First-principles data

| crystal | symmetry | system | method | remark | result | experiment |
|---|---|---|---|---|---|---|
| 3C-SiC | - | - | WC | doubtful: it includes the strain energy of another functional's geometry | ΔEf -0.27 eV per atom | formation enthalpy -65.27 kJ/mol (β, 298.15 K) |
| cuprite (Cu2O) | - | (111) surface plane, 10.0 Å thick layer | PBEsol | doubtful: it includes the strain energy of another functional's geometry | surface energy γ 0.96 J/m2 | - |
| Fe2Co3 | I4/mmm, no. 139 | Fe(Co)^{0} defect (14-fold site), 25-site supercell | rSCAN | - | DOS within ~0.4 eV of EF 0.467 states/eV per atom; spin polarization near EF -41.81 %; cell spin magnetic moment 56.75 Bohr magnetons; largest on-site spin moment 2.968 Bohr magnetons | - |
| TaSnS2Se2 | Pm, no. 6 | - | PBE+D3(BJ) | - | mean interlayer d-spacing 5.808 Å | - |
| YAlSi | Cmcm, no. 63 | - | r2SCAN | - | unit cell dimension a 3.983 Å; lattice constant b 10.34 Å; cell parameter along the c axis 5.706 Å | a = 3.995, b = 10.298, c = 5.708 Å (powder XRD refinement, on the paper's own axes) |
| HfWN2O2(010) slab | Pc, no. 7 | 15.1 Å thick layer | PBEsol | - | ionization energy 6.60 eV | - |
| ordered In0.5Ga0.5As | P3m1, no. 156 | V(Ga)^{0} defect, pure-element reservoirs, 36-atom supercell | PBE | - | defect formation energy 3.01 eV | - |
| TaN | - | slab model of the (10-10) surface, thickness ~7 Å, Nb replacing the outermost Ta atoms | revPBE | - | work function φ 3.87 eV | - |